Q: What does HSE06 hybrid DFT give for Sr2Cu3NbO6 (space group P63/mcm)?
A: The theoretical bandgap is 2.83 eV.

Task: estimate the r2SCAN meta-GGA result for W9Si18N36F (space group P3m1).
Answer: cell volume per atom 12.0 Å3/atom

Task: estimate the GGA-PBEsol result for Li24NiZn7P4 (space group P3m1).
Answer: net magnetic moment μ 0.00 μB per atom

Task: estimate the RPA, on RPBE's structures result for the (10-1) face of Li2Pd2Be (space group Pm).
Answer: RPA adsorption energy of H -0.52 eV

Task: estimate the r2SCAN meta-GGA result for the (103) face of ordered Ba0.5Sr0.5Pd2Si2 (space group P4/mmm).
Answer: surface formation energy 0.82 J/m^2

Task: estimate the r2SCAN meta-GGA result for the (110) face of La3Sc5O12 (space group Ia-3d).
Answer: surface formation energy 1.66 J/m^2

Q: What does r2SCAN+rVV10 give for Ga3AsTe2Se (space group Pmm2)?
A: The net magnetic moment μ is 0.00 μB per atom.

Task: estimate the r2SCAN meta-GGA result for the (210) surface of RbAcSiO4 (space group Pnma) (remark: on (210), next to Ac and O).
Answer: r2SCAN activation energy for H2 dissociation from the gas phase 0.42 eV, r²SCAN barrier height ΔE‡ for dissociating adsorbed H2 0.53 eV and transition-state energy ETS for dissociative adsorption of H2 (r²SCAN) 0.42 eV

Q: What does GGA-PBEsol give for the (013) surface of LaY5W4Sb2O24 (space group P2)?
A: The surface formation energy is 0.71 J/m^2.

Q: What does GGA-PBEsol give for Li2Ta2Mo3Si2N10 (space group R3m)?
A: The ΔHf is -0.94 eV atom⁻¹.

Q: What does r2SCAN+rVV10 give for scheelite-type RbIO4 (nonmagnetic calculation)?
A: The cell volume per atom is 18.4 Å3/atom.
As measured, RbIO4 (I41/a) has a volume of 19.04 Å³/atom (diffraction).

Q: What does r2SCAN+U (on a learned potential's structures, which DFT didn't relax again where its forces were small, with any size correction from that potential's own relaxations) give for CaCu3O4 (space group Pm-3n) (ion: O, by: vacancy, directions: 3)?
A: The migration barrier Em for 3D O diffusion by the vacancy mechanism is 0.59 eV.